Calculated properties

2H-ZnSe; DFT (PBEsol); mean atomic volume 22.4 Å³/atom; vs observed: volume 22.39 Å³/atom (diffraction)
Bi₂FeAlO₆ (R3); DFT (PBE) (remark: not the ground state); largest atomic spin magnetic moment 4.134 μB
LaCuCoGe₂ (I4̄m2); PET-OMat-S (machine-learned potential); ΔH_f -0.52 eV per atom
TiP (P6₃/mmc); DFT-LDA; electronic DOS in a window of about ±0.2 eV centered on the Fermi energy 0.735 states/eV per atom; Fermi velocity averaged over the Fermi surface 3.354 10⁵ m/s
AlBN₂ (R3m); DFT (PBEsol); length of lattice vector a 2.847 Å; lattice parameter c 14.01 Å; crystallographic density D_x 3.333 g/cm3; mean nearest-neighbour (NN) spacing 1.642 Å; shortest bond length from N to its first coordination sphere 1.519 Å; longest N bond length in the first coordination shell 1.881 Å
Cd₂AsCl (P3m1); PBEsol+D3(BJ) (remark: doubtful: it relaxed to a cell whose proportions differ from the given one's by over 8%; without LO-TO splitting); highest Γ-point phonon frequency 221 cm^-1
rutile SnO2 (P42/mnm), +1% uniaxial strain along [100]; DFT (PBEsol); reciprocal of the direction-averaged inverse hole effective mass 1.438 m_0; E(ε) − E(0) 0.378 meV atom⁻¹; longitudinal stress in uniaxial tension (+) or compression (−) 1.107 GPa
Na₃Ag₂CoO₄ (Pmn2₁); PBE+U; ΔH_f -1.10 eV per atom
Fe₂Co₂N (P4/mmm), -2.4% biaxial strain in the (001) plane; DFT (PBE); mean atomic volume 10.2 Å³/atom
Sr₂ZrTiO₆ (Pmm2); DFT (PBE) (remark: without LO-TO splitting); highest Γ-point phonon frequency 736 cm^-1
Cd₂SSe (P4/mmm), at 4 GPa; PET-OMat-S (machine-learned potential); mean atomic volume 21.2 Å³/atom
Sb4S3SeTe2, sheet, +2% uniaxial strain along a shortest lattice vector; DFT (PBEsol) (remark: doubtful); conduction band minimum below the vacuum level 4.70 eV
ScNbNi2 (Pm), +2.4% uniaxial strain along [100]; PET-OMat-S (machine-learned potential); mean atomic volume 15.5 Å³/atom
pyrite-type PdSe₂, -2% uniaxial strain along [111]; PET-MAD-S 1.6 (machine-learned potential); mean atomic volume 20.4 Å³/atom; vs observed: unstrained PdSe2 (Pbca): volume 21.20 Å³/atom (diffraction)
LiScRu₂O₆ (I4̄2m); DFT (PBEsol); mean atomic volume 10.7 Å³/atom
delafossite CuInO₂, -1% biaxial strain in the (0001) plane; PET-OMat-S (machine-learned potential); frequency of the lowest Γ-point optical mode (negative values denote imaginary frequencies) 122.2 cm^-1
Sc₆Y₂CN (Fm3̄m); DFT (PBE) (remark: without LO-TO splitting); highest Γ-point phonon frequency 299 cm^-1
Zn₄S₃Se (P3m1), +1% uniaxial strain along [0001]; DFT-LDA; calculated VBM–CBM gap 1.52 eV
Cs₂BrI (P4/mmm), -1.5% biaxial strain in the (001) plane; DFT (PBE); ε_zz (z normal to the (001) plane) 0.620 %
bcc Sb; DFT (PBE); crystallographic density D_x 7.424 g/cm3; mean nearest-neighbour (NN) spacing 3.283 Å; length of lattice vector a 3.791 Å; smallest separation between any antimony atom and another atom 3.283 Å; vs observed: Sb (hex, R-3m): density 6.697 g/cm³
FeCoGeO4 (Pnma); PBE+U; mean atomic volume 11.7 Å³/atom
Al₄As₃Sb (Cm), +4.5% biaxial strain in the (010) plane, other dimensions held; DFT-LDA; reciprocal of the direction-averaged inverse hole effective mass 0.174 m_0; E(ε) − E(0) 45.78 meV atom⁻¹; mean in-plane stress σ_∥ (positive = tensile) 6.245 GPa
PdSi (P2₁3); SevenNet-0 (machine-learned potential); ΔH_f -0.49 eV per atom; vs observed: PdSi (Pnma): formation enthalpy -57.7 kJ/mol, or -0.299 eV/atom (298 K)
SrPbTi₂O₆ (P4/mmm); r2SCAN meta-GGA (remark: doubtful: it includes the strain energy of another functional's geometry); ΔH_f -3.03 eV per atom